DFT results

HSE06 gives the (112̄0) facet of HfTiNbN₃ (hafnium titanium niobium nitride) in P3m1, no. 156 (9.3 Å film) a work function of 2.87 eV. HSE06 predicts that the (1 1 0) facet of Sc-Co-Cu compound Sc₄CoCu₃ in P4/mmm, no. 123 (8.9 Å film) (remark: doubtful) has a work function of 3.53 eV. LDA gives the (0001) facet of Mg-Ni-Cu compound MgNi₂Cu₃ in R3̄m, no. 166 (6.3 Å film) a work function of 4.31 eV. r²SCAN+rVV10 gives the (112̄0) facet of La₂AsSb in P6₃/mmc, no. 194 (11.0 Å film) a work function of 3.51 eV. r²SCAN predicts that the (101̄0) facet of Sr-Mg-Ag-Sn compound SrMg₂Ag₂Sn₂ in R3̄m, no. 166 (5.4 Å film) has a work function of 3.29 eV. r²SCAN+rVV10 gives an ultrathin sheet of PtTe₂ (platinum ditelluride) in P6₃mc, no. 186 (2 layers) (remark: doubtful) a work function of 4.37 eV. Experimentally, PtTe2 (1T, P-3m1) has a work function of 4.65 eV (single crystal, (001) face, ultraviolet photoelectron spectroscopy). PBEsol gives the (1 0 0) facet of SrCuO₂ (strontium copper oxide) in Cmcm, no. 63 (3.6 Å film) (remark: doubtful) a work function of 1.46 eV. r²SCAN predicts that the (1 0 0) facet of Hf-Zr-Ga compound HfZrGa₂ in I4̄m2, no. 119 (9.6 Å film) has a work function of 3.95 eV.